Calculated properties

zinc monoxide (space group P4₂/mnm), uniaxial strain ε = +1.6% along [001] by DFT-r2SCAN -> strain energy 1.169 meV per atom, longitudinal stress in uniaxial tension (+) or compression (−) 1.804 GPa
beta-gallium mononitride by MS-B86bl -> cell volume per atom 11 Å3/atom; vs experimental value: GaN (P63mc): volume = 11.52 Å³/atom (diffraction)
MgGa₂PbN₄ (magnesium gallium lead nitride) (space group I4̄2m), in the MgGa₂SnN₄ lattice by PET-OMAD-S (machine-learned potential) (remark: without LO-TO splitting) -> highest optical phonon frequency at Γ 629 cm⁻¹
CsK2ScP2O8 (space group P-3m1), +2.4% uniaxial strain along [11-20] by DFT-PBEsol -> frequency of the lowest Γ-point optical mode (negative values denote imaginary frequencies) 60.82 cm⁻¹, mean electronic dielectric constant ε∞ 3.071, orientationally averaged refractive index in the long-wavelength limit 1.752
MgScNO (space group P4/mmm) by DFT-PBEsol -> Voigt–Reuss–Hill shear modulus 142.2 GPa, VRH Young's modulus 339.9 GPa, C11 381.1 GPa, C12 71.50 GPa, C13 102.8 GPa
Ru₄NiRh₃P₄ (ruthenium nickel rhodium phosphide) (space group P4̄3m) by SevenNet-0 (machine-learned potential) (remark: without LO-TO splitting) -> highest optical phonon frequency at Γ 344 cm⁻¹
gallium orthoniobate (space group P2/c) by r2SCAN+rVV10 -> enthalpy of formation -2.6 eV/atom
Ag₂Pd₂SnSb (silver palladium tin antimonide) (space group P4mm) by DFT-r2SCAN -> ρ 9.813 g/cm³, mean nearest-neighbour distance 2.737 angstrom, lattice constant a 3.975 angstrom, cell length c 7.166 angstrom, ⟨dNN⟩ (Pd site, 9-fold coordination) 2.842 angstrom
CoFe8 (space group I4/mmm) by PET-OMat-S (machine-learned potential) (remark: without LO-TO splitting) -> highest optical phonon frequency at Γ 240 cm⁻¹
Ta3Ni (space group P4/mmm) by DFT-r2SCAN -> cell volume per atom 16 Å3/atom
calcium trisulfide (space group Aea2), under biaxial strain of -0.75% in the (001) plane by DFT-r2SCAN -> lattice constant a 6.671 angstrom, unit-cell parameter b 7.731 angstrom, cell length c 6.895 angstrom, ρ 2.545 g/cm³, mean nearest-neighbour distance 2.271 angstrom, shortest S–neighbor distance in the first coordination shell 2.072 angstrom
Ge₅S₃Se₂ (space group C2/m) by DFT-r2SCAN -> ρ 4.952 g/cm³, mean nearest-neighbour distance 2.664 angstrom, lattice constant a 12.84 angstrom, unit-cell parameter b 3.879 angstrom, cell length c 9.540 angstrom, ∠(a, c) of the conventional cell 119.4 °
PrMn₂SiGe (space group Cmcm) by DFT-HSE06 (remark: doubtful: it includes the strain energy of another functional's geometry) -> E_mix (ref. PrMn₂Si₂ and PrMn₂Ge₂, both I4/mmm) 16.82 meV per atom
Mg₄ZnO₅ (magnesium zinc oxide) (space group Immm), under biaxial strain of -3% in the (010) plane by DFT-PBEsol -> computed minimum direct energy gap 3.710 eV
In₄GaP₄As (space group I4̄m2) by r2SCAN+D3(BJ)-ATM -> computed minimum direct energy gap 0.941 eV
zinc tin diphosphide (space group R3m), in the ZnSnAs₂ lattice by DFT-PBEsol -> computed bandgap 0.0 eV; vs experimental value: unstrained ZnSnP2 (chalcopyrite, I-42d): band gap = 1.45 eV
SrOF (space group C2/m), on the lattice of CaOF by DFT-HSE06 -> computed minimum direct energy gap 6.368 eV
SrCaTi₂SnO₈ (space group Cm) by MACE-MPA-0 (machine-learned potential) -> cell volume per atom 14 Å3/atom
CdIn2SnO6 (space group R-3) by DFT-r2SCAN -> average electron effective mass 0.21 m0
VTaNbC₃ (vanadium tantalum niobium carbide) (space group P3̄m1) by r2SCAN+rVV10 -> D(E) averaged from about 0.4 eV below to about 0.4 eV above EF 0.401 states/eV per atom
L12 Ni₃Co (space group Pm3̄m), under biaxial strain of +2.4% in the (001) plane by SOGGA -> cell volume per atom 10 Å3/atom
InGaSSe₂ (space group Cc), under biaxial strain of -1% in the (010) plane by vdW-DF -> cell volume per atom 29 Å3/atom
intermetallic TiNbRu₆ (space group P4/mmm) by DFT-PBEsol -> enthalpy of formation -0.2 eV/atom
scheelite calcium wolframate, under biaxial strain of -0.75% in the (001) plane by HSE06+BSE -> exciton binding energy (lowest direct state) 1.405 eV, energy of the first bright exciton 4.611 eV, n_BSE(589 nm) 2.053; vs experimental value: unstrained CaWO4 (I41/a): refractive index = 1.92 (at 430 nm)